Computed values

Calculations on tetragonal anhydrous beryllium sulfate (I-4, No. 82) with BEEF-vdW yield a computed minimum vertical gap between the valence and conduction bands of 7.15 eV.
With G0W0@r2SCAN, we obtain for rock-salt CaTe (Fm-3m) (on the r2SCAN+rVV10 structure) a computed minimum vertical gap between the valence and conduction bands of 4.37 eV.
As measured, AgAsSe2 (rocksalt (B1), Fm-3m) has a band gap of 0.9 eV. Calculations on AgAsSe2 (R-3m) with r2SCANh yield a computed minimum vertical gap between the valence and conduction bands of 1.28 eV.
With PBE0, we obtain for spessartine (Mn3Al2Si3O12) a computed minimum vertical gap between the valence and conduction bands of 6.19 eV.
With PBE+D3, we obtain for low-barium disilicate a computed minimum vertical gap between the valence and conduction bands of 5.08 eV.
Calculations on BaEr2CuO5 (Pnma) with BLYP (remark: 4f levels left out) yield a computed minimum vertical gap between the valence and conduction bands of 0.83 eV.
With HSE06, we obtain for Cd4As2Br3 (Pa-3) a computed minimum vertical gap between the valence and conduction bands of 1.82 eV.
When K2Ce(PO4)2 (P21/c) is measured, the band gap is 2.46 eV (optical absorption). With r2SCAN0, we obtain for tetragonal K2Ce(PO4)2 (I4_1/amd, No. 141) a computed minimum vertical gap between the valence and conduction bands of 4.40 eV.